First-principles data

zinc-blende niobium mononitride | revPBE | cell volume per atom: 14 Å³/atom [measured: NbN (Fm-3m): volume 10.52 Å³/atom (diffraction)]
hexagonal LaZn2 (#191), at 3 GPa | RPBE | cell volume per atom: 22 Å³/atom [measured: LaZn2 (Imma) at ambient pressure: volume 23.00 Å³/atom (diffraction)]
α-tantalum hemicarbide, at 10 GPa | PBE | unit cell dimension a: 3.086 Å | c-axis lattice parameter: 4.905 Å | ρ_calc: 15.35 g/cm³ | average nearest-neighbour interatomic distance: 2.176 Å | min. Ta–1NN distance: 2.176 Å | maximum first-shell Ta–neighbour separation r_max: 2.176 Å [measured: Ta2C (P-3m1) at ambient pressure: a = 3.097, c = 4.94 Å, density 15.1 g/cm³ (298 K)]
ZrTi3Si3Ge (Pm) | PBEsol | average distance from the Zr site to its 12 nearest neighbors: 2.940 Å